Simulation summary

- TiWVC2 (space group R3m): PBEsol volume 10.9 Å³ per atom
- KBe2BO3F2 (space group R32, no. 155): r²SCAN+D3(BJ) volume 11.1 Å³ per atom [experiment: volume = 11.78 Å³/atom (diffraction)]